DFT results

crystal  symmetry  system  method  calculated bandgap [eV]  observed
CdZn4S5  I-4m2  -  r2SCAN meta-GGA  2.20  CdZn4S5 (alloy, F-43m): band gap = 3.25 eV (film, 190 nm, optical absorption)
Mg4TiSnO8  F-43m  +4.5% shear strain between [110] and [001]  HSE06 hybrid DFT  4.60  -